Simulation summary

Crystal & Space group & Case & Theory & Remark & Result & expt. \\
\hline
KCuS & P-6m2 & - & r2SCAN & without LO-TO splitting & maximum zone-center phonon frequency (no LO-TO splitting) 245 cm^-1 & - \\
skippenite (Bi₂Se₂Te) & R3̄m & - & PET-OMat-S+D3(BJ) (machine-learned potential) & - & volume 30.1 Å3/atom & volume 29.43 Å³/atom (diffraction) \\
trigonal V₂SiMoC₄ & P3m1 & - & PET-MAD-S 1.6 (machine-learned potential) & without LO-TO splitting & maximum zone-center phonon frequency (no LO-TO splitting) 779 cm^-1 & - \\
cristobalite-type PNO & I2₁2₁2₁ & +2% biaxial strain parallel to (010) & r2SCAN & - & lowest zone-center optical phonon frequency (negative if imaginary) 212.4 cm^-1; isotropic average of the lattice thermal conductivity tensor at 300 K 53.15 W m-1 K-1; orientation-averaged phonon thermal conductivity at 300 K for isotopically pure material 53.21 W m-1 K-1 & - \\
trigonal BaZrP₂O₈ & P3̄m1 & - & PBEsol & - & modulus of rigidity (Hill average) 40.85 GPa; Hill Young's modulus E_H 102.7 GPa; elastic stiffness constant C11 161.8 GPa; elastic stiffness constant C12 76.38 GPa; elastic stiffness constant C13 31.60 GPa; elastic stiffness constant C33 83.82 GPa & - \\
CuRh2Zn & I-4m2 & - & r2SCAN & - & total magnetic moment per atom 0.27 Bohr magnetons per atom & - \\
rhombohedral InNiF₆ & R3̄ & +1.5% uniaxial strain parallel to [0001] & PBEsol & doubtful & lowest zone-center optical phonon frequency (negative if imaginary) -76.43 cm^-1 & - \\
trigonal TaNb₂TiN₄ & P3m1 & fixed TaNb₂VN₄ cell & AM05 & - & theoretical E_gap 0.00 eV & - \\